- (110) TaCo₄Al₅ surface (P4/mmm), slab thickness = 6.0 Å: DFT (PBEsol) calculated bandgap energy 0.00 eV
- (110) CaZnSn surface (F4̄3m), slab thickness = 9.3 Å: hybrid DFT (HSE06) calculated bandgap energy 0.22 eV
- BaSrIrGa (Cm): SG4 calculated bandgap energy 0.00 eV
- (110) TaRh₂Al surface (P4/mmm), slab thickness = 6.1 Å: HSE03 calculated bandgap energy 0.00 eV
- ordered BaSe₀.₅Te₀.₅ (Pmmn): hybrid DFT (HSE06) calculated bandgap energy 2.41 eV
- (100) K₂SnBr₄ surface (C2/m), slab thickness = 18.6 Å: HSEsol calculated bandgap energy 3.13 eV
- (112̄0) ordered Sr₀.₅Ca₀.₅Si₂ surface (P3̄m1), slab thickness = 3.9 Å: HSEsol calculated bandgap energy 0.33 eV
- Zn5SSe4 (I-4): DFT (PBEsol) calculated bandgap energy 1.38 eV [expt.: ZnS0.2Se0.8 (P63mc): band gap 2.84 eV (nanostructure, UV-vis absorption edge)]